Computed values

| Formula | Symmetry | Case | Method | Remark | Result | observed |
|---|---|---|---|---|---|---|
| CaSe (calcium selenide) | R-3m | - | r2SCAN | - | volume 26 Å³/atom | - |
| SrPbMo2O8 | I-4 | (112) surface | r2SCAN+rVV10 | - | surface energy 0.6 J/m2 | - |
| Pt4GaAlGe2 | Pm | slab: large | RPBE | - | adsorption energy of CO by RPBE -0.68 eV | - |
| D024 HfPd3 | P63/mmc | - | r2SCAN | - | energy of formation -0.9 eV/atom | formation enthalpy -354 kJ/mol |
| Be3Ge2SiAs6 | Pna21 | - | HSE06 | - | calculated least direct gap 1.54 eV; calculated band gap with spin-orbit coupling 1.11 eV | - |
| SrCd2As2 | P-3m1 | - | HSE06 | - | calculated band gap 0.9 eV | - |
| Sr2GeO4 (strontium orthogermanate) | Fd-3m | - | r2SCAN | - | energy of formation -2.5 eV/atom | - |
| Mg2Zn9GaSe12 | Pm | - | HSEsol | - | volume 23 Å³/atom | - |
| NaLaTe2 | R-3m | - | r2SCAN+rVV10 | - | density 5.07 g/cm³; cohesive energy 4.24 eV/atom | - |
| Zr8TiNbZn2Sb4 | I-42m | - | r2SCAN+rVV10 | - | volume 20 Å³/atom | - |
| Ag2SeO4 (silver selenate) | Fddd | - | the study of doping limits (r2SCAN, against HSE06's band edges) | - | n-type doping limit below the conduction-band bottom 0.20 eV | - |
| YAgO2 | R-3m | - | HSE06 | - | calculated least direct gap 4.36 eV | - |
| L12 Ni3Ga | - | - | r2SCAN | - | net moment 0.2 μB/atom | Ni3Ga (Pm-3m): saturation moment per atom 0.122 μB (doped with 1 at.% Fe; printed per Fe atom, magnetization) |
| HgZnSn2P4 | I-4 | - | r2SCAN+rVV10 | - | volume 24 Å³/atom | - |
| ordered Mg0.25Zn0.75Se | P-43m | carriers: holes | HSE06 | - | hole mass in HSE06, in the lightest direction 0.77 mₑ; hole mass in HSE06, in the heaviest direction 0.77 mₑ; assured density-of-states mass of the holes in HSE06 1.20 mₑ; complexity factor of the holes in HSE06 1.9; assured complexity factor of the holes in HSE06 1.9; least vertical distance from the holes' band to the next, near its edge, in HSE06 0.00 eV | - |
| Th4TiN5 | Immm | - | PBEsol | - | energy of formation -1.7 eV/atom | - |
| ordered Na1.5Li0.5O | P-1 | - | LAK | - | net moment 0.0 μB/atom | - |
| Ba2CoO4 | P21/c | - | r2SCAN+U | - | shear modulus 31 GPa; Young's modulus 81 GPa | - |
| BaAl2O4 (barium aluminate) | P63/mcm | - | r2SCAN | - | net moment 0.0 μB/atom | - |
| Sb2As2OSe2S3 | P-1 | - | r2SCAN+D4 | - | energy of formation -0.4 eV/atom | - |
| AlTe3(211) | Ibam | - | r2SCAN+D4 | perhaps lowered by a distortion | surface energy 0.1 J/m2 | - |
| Al5As3SeS2(210) | Pmc21 | - | r2SCAN+rVV10 | perhaps lowered by a distortion | surface energy 0.7 J/m2 | - |
| cubic barium stannate | - | - | B3LYP | - | calculated least direct gap 2.81 eV; density 6.98 g/cm³; energy above competing phases -9 meV/atom | smallest direct gap 3.1 eV (cubic perovskite, single crystal, optical transmission), density 7.24 g/cm³ |
| BiIF2 | P-3m1 | - | HSE06 | - | calculated least direct gap 1.92 eV | - |
| B4AsP3 | Pmn21 | - | r2SCAN | - | calculated least direct gap 1.34 eV | - |
| ordered In0.75Al0.25As | P-43m | - | HISS | - | calculated band gap by HISS 1.38 eV; calculated excess of the least direct gap over the band gap by HISS 0.00 eV | - |
| Ba2InAlO5 | Imma | - | HSE06 | - | calculated least direct gap 3.28 eV; density 6.01 g/cm³; energy above competing phases -19 meV/atom | - |
| CaGa2O4 (calcium gallate) | Pna21 | (110) surface plane | r2SCAN | may be polar | surface energy 1.3 J/m2 | - |
| PbCdI4(101) | I41/a | - | r2SCAN+rVV10 | perhaps lowered by a distortion | surface energy 0.2 J/m2 | - |
| LiMg2Ni3Al2 | P4/mmm | - | r2SCAN | - | density 4.13 g/cm³; cohesive energy 3.65 eV/atom; states at Fermi level 0.467 per eV per atom | - |
| Pt2SnSb | P21/m | - | r2SCAN | - | volume 20 Å³/atom | - |
| WO3 | Pna21 | - | r2SCAN+U | - | net moment 0.0 μB/atom | - |